Simulation summary

crystal & space group & experimental value & method & E$_{f}$ [eV atom⁻¹] \\
\hline
Cs3As & I4/mcm & - & r2SCAN+rVV10 & -0.30 \\
Cs2 Fe1 Li1 O4 & I$\bar{4}$, No. 82 & - & r2SCAN+rVV10 & -1.68 \\
Ge1 Hf3 O8 & P2/c, No. 13 & - & HSE06 & -3.11 \\
terbium tritelluride (TbTe$_{3}$) & Cmcm, No. 63 & formation enthalpy = -386.7 kJ/mol, or -1.002 eV/atom (powder, 298 K, EMF of concentration cells) & r2SCAN+rVV10 & -1.10 \\